DFT results

compound  space group  system  method  remark  result  expt.
SrMgF$_{4}$  P4/mmm  -  DFT (PBEsol)  -  theoretical density 4.012 g cm⁻³; average nearest-neighbor distance 2.271 Å; lattice parameter a 3.755 Å; lattice constant c 5.517 Å; ⟨d$_{NN}$⟩ (Mg site, 8-fold coordination) 2.240 Å  SrMgF4 (Cmcm): density 3.9 g/cm³ (X-ray density, X-ray powder diffraction)
PbTiCSn  Pmm2  at 1 GPa  DFT (PBEsol)  -  theoretical E$_{gap}$ 0.00 eV  -
MnVO$_{4}$  Cmcm  uniaxial strain ∥ [100]: +1.5%  MACE-MPA-0 (machine-learned potential)  doubtful: it relaxed to a cell whose proportions differ from the given one's by over 8%  strain-induced change in total energy 1.186 meV atom⁻¹; longitudinal stress in uniaxial tension (+) or compression (−) 2.010 GPa  -
TiPt$_{3}$Si$_{4}$  Pm  -0.75% isotropic strain within the (001) plane  r2SCAN meta-GGA  -  lattice parameter a 5.502 Å; b-axis length 3.540 Å; lattice constant c 6.242 Å; theoretical density 10.18 g cm⁻³; average nearest-neighbor distance 2.444 Å; shortest bond length from Si to its first coordination sphere 2.400 Å  -
InBN$_{2}$  P3m1  -  DFT (PBEsol)  -  average electron effective mass 0.17 m0  -
A15 V$_{3}$Ge  -  -3% isotropic strain within the (001) plane  DFT-LDA  -  V/N 12.3 A^3/atom  unstrained V3Ge (Pm-3n): volume 13.55 Å³/atom (diffraction)
CrTiZrN$_{3}$  Imm2  +2% isotropic strain within the (001) plane  DFT (PBE)  -  magnetic moment 0.36 μ_B/atom  -
AgIn  P$\bar{6}$m2  uniaxially strained by +2.25% along [11$\bar{2}$0], zero transverse strain  LDA+SOC  -  mean density of states in a window of roughly ±0.2 eV centred on E$_{F}$ 0.331 states/eV per atom; average electron speed at the Fermi level 10.72 10⁵ m/s  -
NiBr$_{2}$  -  two-dimensional crystal  HSE06 hybrid DFT  -  E$_{vac}$ − E$_{CBM}$ 4.01 eV  -
AlTaO$_{4}$  I$\bar{4}$m2  -3% equibiaxial strain in (001), other strain components zero  PET-MAD-S 1.6 (machine-learned potential)  -  strain-induced change in total energy 37.59 meV atom⁻¹; ⟨σ$_{∥}$⟩ (tension positive) -19.10 GPa  -
RuH$_{3}$  R$\bar{3}$c  pressure: 12 GPa  WC  -  mean density of states in a window of roughly ±0.2 eV centred on E$_{F}$ 0.216 states/eV per atom; largest local spin magnetic moment μ$_{spin}$ 0.000 μB  -
MoAg  R$\bar{3}$m  -  MACE-MPA-0 (machine-learned potential)  -  V/N 16.5 A^3/atom  -
Ge$_{2}$Si  I$\bar{4}$m2  -  DFT (PBEsol)  -  lowest Γ-point phonon frequency excluding acoustic modes (imaginary reported as negative) 78.13 cm⁻¹  -
NaMnF3  Pm-3m  -  DFT (PBEsol)  -  theoretical density 3.216 g cm⁻³; average nearest-neighbor distance 2.228 Å; lattice parameter a 4.115 Å; ⟨d$_{NN}$⟩ (Na site, 12-fold coordination) 2.910 Å  NaMnF3 (Pnma): density 3.492 g/cm³ (X-ray density)
Pb$_{2}$ZrTiO$_{6}$  P4mm  -  HSE06 hybrid DFT  -  theoretical E$_{gap}$ 3.51 eV  -
Hf$_{3}$Al$_{3}$C$_{5}$  P6$_{3}$/mmc  +1% isotropic strain within the (0001) plane  optB88-vdW  -  mean density of states in a window of roughly ±0.4 eV centred on E$_{F}$ 0.084 states/eV per atom  -